Simulation summary

- InGaN2(11-20) surface (P3m1), film thickness 8.4 Å: GGA-PBEsol calculated E_gap 0.76 eV [experiment: In0.5Ga0.5N (alloy, wurtzite, P63mc): band gap 1.75 eV (film, 295 K, optical absorption)]
- Ga5AlPAs5 (Pm), neutral As antisite on the Ga site (site 5 of 5), supercell size: 24 atoms, reference: pure elements: GGA-PBE formation energy E_f 1.91 eV
- HfZrS2Se2, sheet: r²SCAN ionization energy 6.19 eV
- Al2PCl2Br (P2/m), Zr-for-Al substitution (next to 2 Br, 1 Cl and 1 P), on 1 of 8 sublattice sites: HSE06@PBE calculated largest eigenvalue gap in the neighborhood of the Fermi level 1.334 eV, calculated E_gap (HOMO-LUMO) 1.086 eV, net spin magnetization integrated over the cell 1 μB, maximum site-projected spin moment 0.504 μB